According to r2SCAN+SOC, a two-dimensional structure of TaMoSe4 has a density of states N(E) averaged over approximately EF ± 0.4 eV of 0.487 states/eV per atom.
According to DD-RSH-CAM, Sb substituting for Bi (site 2 of 2) in GeBi4Te7 (space group P-3m1) (1 in 12) has a calculated largest energy gap near the Fermi level of 0.652 eV and a calculated occupied-unoccupied gap of 0.652 eV. In experiments on undoped GeBi4Te7 (layered, alternating Bi2Te3 quintuple and GeBi2Te4 septuple layers, PbBi4Te7 type, P-3m1), the band gap is 0.17 eV (single crystal, 23 K, ARPES).
At the DFT (PBEsol) level, the neutral Li self-interstitial in elpasolite-type K2LiFeF6 (30-atom cell, from the pure elements) shows a formation energy of -1.28 eV.
According to r2SCAN+D3(BJ)-ATM, O at the N position (site 2 of 4) in NbW4CN4 (space group P3m1) (1 in 16) has a density of states N(E) averaged over approximately EF ± 0.4 eV of 0.298 states/eV per atom.
At the HSE06+D3 level, Lu at the Bi position in tetradymite-type Bi2Se2Te (7.14% Lu) shows an a of 4.211 Å, a lattice parameter c of 30.00 Å, a ⟨d⟩ from the doped site to its 6 NNs of 2.940 Å and a relative variation of the volume per atom of -0.510 %.
At the hybrid DFT (HSE06) level, a neutral Ir-on-Zn antisite in Ir7Zn (space group Fm-3m) (32-atom cell) (remark: doubtful) shows a density of states N(E) averaged over approximately EF ± 0.4 eV of 0.566 states/eV per atom.
At the DFT (r2SCAN) level, Ti3Ta4SiC4 (space group P3m1) shows a density of states N(E) averaged over approximately EF ± 0.4 eV of 0.458 states/eV per atom.
At the DFT (r2SCAN) level, Fe at the Sn position in Zn2SnSiN4 (space group I-4) (1 in 5) shows a total spin magnetic moment of the cell of 4 Bohr magnetons and a maximum local spin moment of 3.322 Bohr magnetons.
At the HISS level, a (010) slab of Fe2P2O7 (about 12 Å thick, with Co for the outermost Fe) (remark: doubtful: this k-mesh is coarse for a metal) shows an electron affinity (EA) of 2.66 eV.
According to DFT (r2SCAN), Y3MgZnGa (space group Cm) has a bulk modulus of 59 GPa.
At the vdW-DF3-opt1 level, the (110) face of Ca5PdAu4 (space group P4/mmm) (10.0 Å film) (remark: doubtful: it includes the strain energy of another functional's geometry) shows a surface energy σ of 0.81 J m⁻².
According to DFT-LDA, the (100) surface of Ca2HfO4 (space group Pbam) (11.4 Å film) (remark: doubtful: it includes the strain energy of another functional's geometry) has a surface energy σ of 1.55 J m⁻².
According to DFT (PBEsol), the (010) face of TaWMo2 (space group Immm) (6.7 Å film) has a surface energy σ of 3.30 J m⁻².
At the r2SCAN+SOC level, the (001) surface of Ti2NbIn (space group Cmcm) (7.1 Å film) shows a WF of 4.31 eV.
At the hybrid DFT (HSE06) level, Sr2VInAl2S8 (space group P-42m) shows a transverse acoustic velocity vT in polycrystalline form of 2.459 km s⁻¹ and a Debye temperature (elastic) of 279.0 K.
At the r2SCAN+D3(BJ)-ATM level, P at the O position (next to 1 Hf and 2 Ti) in HfTi2GeO8 (space group Immm) (1 in 32) shows a total spin magnetic moment of the cell of 1 Bohr magnetons and a maximum local spin moment of 0.487 Bohr magnetons.